HfNi4Au (F-43m) / SevenNet-l3i5 (machine-learned potential) / min. optical phonon freq. at Γ (imag. as negative): 89.01 cm-1
triclinic C51H33Cl3O4S4 (P1), at p = 2 GPa / rVV10 / calculated direct band gap: 2.397 eV
hexagonal Mn3 Nb2 Pt1 (P63/mmc) / HSE06 / E_f: 0.63 eV/atom
rhombohedral Li1 O3 Ru1 (R3c) / r2SCAN / lattice constant a: 4.983 Å / c-axis length: 13.22 Å / theoretical density: 5.465 g cm⁻³ / mean nearest-neighbor separation: 1.916 Å
trigonal Pb1 S3 Sn2 (P-3m1) / HSEsol / V/N: 24.2 Å^3/atom
C8H14O6Te2 (P-1) / OFR2 / average electron effective mass: 1.76 m₀
XeC2O4F2 (C2/m), at 1.5 GPa / r2SCAN+D3(BJ) (remark: doubtful) / harmonic mean of the directional hole effective masses: 4.420 m₀
monoclinic Au1 O7 Sc1 V2 (C2) / PET-OMat-S+D3(BJ) (machine-learned potential) (remark: without LO-TO splitting) / highest phonon wavenumber at q = 0 (without LO–TO splitting): 886 cm-1
tetragonal Pb3 Se5 Sn2 (I4/mmm), biaxially strained by +1% in the (001) plane / HSE06 / calculated direct band gap: 0.219 eV
AlB2-type CrB2, biaxially strained by +1% in the (0001) plane / HSE06 / magnetization M: 0.78 μB per atom
tetragonal Fe1 Ru6 Sb1 (P4/mmm) / PET-OMat-S (machine-learned potential) / elastic tensor component C44: 108.7 GPa / isotropic Poisson ratio (VRH): 0.295 / longitudinal acoustic velocity (polycrystalline average): 5.456 km/s / transverse wave speed cT in a polycrystalline solid: 2.944 km/s / Debye temperature from elastic wave velocities: 403.8 K
MgHf2N (R3m) / MACE-MPA-0 (machine-learned potential) / E_f: -0.86 eV/atom
tetragonal Hf1 Se6 Sr2 Ti1 (P4mm), at p = 0.5 GPa / SCAN / average DOS within approximately ±0.2 eV of the Fermi level: 0.143 states/eV per atom
Y3Al3Ta2O14 (C2) / PBEsol / harmonic mean of the directional hole effective masses: 2.295 m₀
tetragonal In1 Nb2 Rh2 (I4/mmm) / r2SCAN / average DOS within approximately ±0.2 eV of the Fermi level: 0.936 states/eV per atom
CaHfPb2O6 (F-43m) / PBEsol / min. optical phonon freq. at Γ (imag. as negative): -219.6 cm-1 / mean electronic dielectric constant ε∞: 5.799 / absorption edge at α = 10 μm⁻¹: 3.538 eV / reflectance (589 nm): 19.85 % / index of refraction at 589 nm: 2.607 / imaginary part of the refractive index at 589 nm: 0.000
AgSbS2 (I41/amd) / PET-OMat-S (machine-learned potential) / E_f: -0.13 eV/atom; vs lab value: AgSbS2 (phase not stated): formation enthalpy -103 kJ/mol, or -0.267 eV/atom (298 K, EMF)
rhombohedral Al7 Mo6 (R-3m), +2% [0001] uniaxial strain / TM / calculated band gap: 0.00 eV
cubic Au9 In4 (P-43m), biaxially strained by +1.5% in the (001) plane / BEEF-vdW / V/N: 20.5 Å^3/atom; vs lab value: unstrained Au9 In4 (P-43m): volume 18.34 Å³/atom (diffraction)
rhombohedral Mg3 Mo1 O6 (R3) / r2SCAN / bulk modulus: 156 GPa
hexagonal Ca1 P1 Pd1 (P63/mmc) / vdW-DF-C09 / calculated band gap: 0.00 eV
tetragonal Ba1 Li2 O4 Si1 (I-42m), +2% equibiaxial strain in (100), other strain components zero / evGW@r2SCAN / calculated band gap: 7.63 eV
cubic Ir1 Lu2 Ru1 (Fm-3m), constrained to the Sc2RuIr lattice / PBEsol / bulk modulus: 248 GPa
InB2Al2P5 (C2221) / SevenNet-0 (machine-learned potential) / V/N: 17.5 Å^3/atom
monoclinic B1 N2 Sc1 (C2/m), +1% [100] uniaxial strain / r2SCAN / lattice constant a: 11.26 Å / cell parameter along the b axis: 2.698 Å / c-axis length: 5.453 Å / theoretical density: 3.735 g cm⁻³ / mean nearest-neighbor separation: 1.652 Å / shortest N–neighbor distance in the first coordination shell: 1.416 Å
tetragonal Ag1 Al2 Cu1 Ir2 (P4mm) / PET-OMat-S (machine-learned potential) / min. optical phonon freq. at Γ (imag. as negative): 38.33 cm-1
orthorhombic B1 Pd2 (Pnnm), biaxially strained by +2.25% in the (001) plane / PBEsol / average DOS within approximately ±0.2 eV of the Fermi level: 0.272 states/eV per atom / total energy per atom referenced to zero strain: 10.12 meV atom⁻¹ / ⟨σ∥⟩ (tension positive): 5.636 GPa
Ge6Si3C (I-4m2) / r2SCAN-L (remark: doubtful: the gap is so narrow that the bands may be crossed or inverted) / calculated direct band gap: 0.044 eV
β-FeSi2, biaxially strained by +3% in the (100) plane / PBEsol (remark: doubtful: two programs disagree under PBEsol) / average electron effective mass: 3.48 m₀
monoclinic C18H14N2O2S2 (P21/c) / rVV10 / calculated band gap: 1.89 eV; vs lab value: optical gap 2.46 eV (diffuse reflectance)
Mg2MnN3 (P-1), -3% uniaxial strain along [001], other dimensions held / SOGGA11 / maximum local spin moment: 0.817 μB
rhombohedral Al3 In2 P5 (R3m), biaxially strained by -0.75% in the (10-10) plane / PBEsol / harmonic mean of the directional hole effective masses: 0.311 m₀ / total energy per atom referenced to zero strain: 1.196 meV atom⁻¹ / ⟨σ∥⟩ (tension positive): -1.128 GPa